Computed values

| formula | symmetry | system | functional | remark | result | experimental value |
|---|---|---|---|---|---|---|
| α-GaO4P | - | - | DFT (LDA) | - | static dielectric constant 5.9 | static permittivity 6.1 (α, single crystal, along a, 298 K) |
| AlBi2O6Sc | No. 146 | (0001)-plane biaxial strain: +1% | DFT-PBE | - | volume 13.0 Å³/atom | - |
| Cd3Be3S5Se | P3m1 | -1% uniaxial strain along [0001] | GLLB-SC | - | calculated smallest direct gap 3.173 eV | - |
| GePdPt | No. 189 | - | SevenNet-l3i5 (machine-learned potential) | - | bulk modulus 158 GPa | - |
| B1 SSc | - | (110)-plane biaxial strain: +1.5% | DFT (r2SCAN) | - | density of states within about 0.2 eV of the Fermi level 0.526 states/eV per atom; mean Fermi velocity 7.242 10⁵ m/s; energy relative to the unstrained cell 4.335 meV/atom; mean in-plane stress, positive in tension 2.788 GPa | - |
| GeHfO4 | No. 65 | under biaxial strain of +2% in the (001) plane, other dimensions fixed | DFT (LDA) | - | calculated band gap 1.48 eV | - |
| strontiofluorite (F2Sr) | - | - | PET-MAD-S 1.6+D3(BJ) (machine-learned potential) | - | volume 16.1 Å³/atom | volume 16.26 Å³/atom (diffraction) |
| SSb2Te2 | - | 2D sheet, both in-plane lattice constants changed by +1.5% | HSE06@PBE | doubtful: the k-points may have missed a band edge, or a crossing of bands | calculated band gap 1.19 eV | - |